At the HSE03 level, K$_4$ThSe$_4$ [C2/m, no. 12] shows a bulk modulus of 19 GPa.
According to PET-OMat-S (machine-learned potential), Fe$_5$Pt$_6$Co [Cmmm, no. 65] has a bulk modulus of 194 GPa.
At the DFT (PBEsol) level, Ru$_2$Cu$_7$ [Immm, no. 71] shows a bulk modulus of 196 GPa.
According to DFT (r2SCAN), Sn$_3$CuAu$_2$ [R$\bar{3}$c, no. 167] has a bulk modulus of 87 GPa.
According to PET-MAD-S 1.6 (machine-learned potential), TaSi2 [Cmcm] has a bulk modulus of 154 GPa. In the lab, TaSi2 (P6422) shows a bulk modulus of 192.5 GPa (295 K, resonant ultrasound spectroscopy).
At the MACE-MPA-0 (machine-learned potential) level, HfPtIn [P-62m] shows a bulk modulus of 143 GPa.
At the DFT (PBEsol) level, Co$_6$HfGe$_4$ [P$\bar{6}$m2, no. 187] shows a bulk modulus of 209 GPa.
At the DFT (PBEsol) level, ZrRhGa [Pnma, no. 62] shows a bulk modulus of 159 GPa.